MACE-MPA-0 (machine-learned potential) run on rhombohedral Al5N2P2As (space group R3m) finished: volume = 16.8 Å³ per atom
LDA run on zinc-blende aluminum arsenide, (001)-plane biaxial strain: +0.75% finished: volume = 22.5 Å³ per atom [lab value: unstrained AlAs (F-43m): volume 22.67 Å³/atom (diffraction)]
HSE06 run on BaAuZn2 (space group R-3m) finished: volume = 25.8 Å³ per atom
WC run on cooperite (platinum(II) sulfide) finished: volume = 18.4 Å³ per atom [lab value: volume 18.36 Å³/atom (diffraction)]